Q: What does DFT (PBEsol) give for CdAs₂O₆ in P-31m (remark: without LO-TO splitting)?
A: The highest phonon wavenumber at q = 0 (without LO–TO splitting) is 723 1/cm.

Task: estimate the PET-OMAD-S (machine-learned potential) result for NbWAl₁₀ intermetallic in R-3 (remark: without LO-TO splitting).
Answer: highest phonon wavenumber at q = 0 (without LO–TO splitting) 386 1/cm

Task: estimate the PET-OMAD-S (machine-learned potential) result for barium yttrium niobium oxide (Ba₂YNbO₆) in Fm-3m (remark: without LO-TO splitting).
Answer: highest phonon wavenumber at q = 0 (without LO–TO splitting) 789 1/cm
When it is measured, the highest zone-centre phonon is 806 cm⁻¹ (powder, Raman).

Task: estimate the DFT (PBEsol) result for Co₂Pd intermetallic in P-3m1 (remark: without LO-TO splitting).
Answer: highest phonon wavenumber at q = 0 (without LO–TO splitting) 298 1/cm

Q: What does MACE-MPA-0 (machine-learned potential) give for MgCdZn2O4 in Pm (remark: without LO-TO splitting)?
A: The highest phonon wavenumber at q = 0 (without LO–TO splitting) is 547 1/cm.

Q: What does r2SCAN meta-GGA give for ordered Si₀.₅Ge₀.₅ in Imm2 (remark: without LO-TO splitting)?
A: The highest phonon wavenumber at q = 0 (without LO–TO splitting) is 469 1/cm.
When Si0.5Ge0.5 (diamond-type random alloy, Fd-3m) is measured, the highest zone-centre phonon is 490 cm⁻¹ (film, 300 K, Raman scattering).

Q: What does r2SCAN meta-GGA give for rhombohedral KNbO₃ in R3m (remark: without LO-TO splitting)?
A: The highest phonon wavenumber at q = 0 (without LO–TO splitting) is 592 1/cm.
When KNbO3 (R3m) is measured, the highest zone-centre phonon is 600 cm⁻¹ (A1(TO) frequency).

Q: What does DFT (PBEsol) give for yttrium copper gallium oxide (YCu₂GaO₄) in P-3m1 (on the lattice of ScCu2GaO4) (remark: without LO-TO splitting)?
A: The highest phonon wavenumber at q = 0 (without LO–TO splitting) is 810 1/cm.

Task: estimate the SevenNet-0 (machine-learned potential) result for molybdenum manganese oxide (MoMnO₄) in Cmmm (remark: doubtful: it relaxed to a cell whose proportions differ from the given one's by over 8%; without LO-TO splitting).
Answer: highest phonon wavenumber at q = 0 (without LO–TO splitting) 638 1/cm
In the lab, MoMnO4 (C2/m) shows a highest zone-centre phonon of 944 cm⁻¹ (powder, Raman spectroscopy).

Q: What does MACE-MPA-0+D3(BJ) (machine-learned potential) give for YAgOSe in I41md (remark: without LO-TO splitting)?
A: The highest phonon wavenumber at q = 0 (without LO–TO splitting) is 477 1/cm.

Task: estimate the DFT (PBEsol) result for an isolated sheet of GeSb₂SeTe₃ (+2% biaxial strain in its plane) (remark: without LO-TO splitting).
Answer: highest phonon wavenumber at q = 0 (without LO–TO splitting) 177 1/cm

Task: estimate the DFT (PBEsol) result for hcp Al (+4.5% shear strain between [1-100] and [11-20]) (remark: without LO-TO splitting).
Answer: highest phonon wavenumber at q = 0 (without LO–TO splitting) 318 1/cm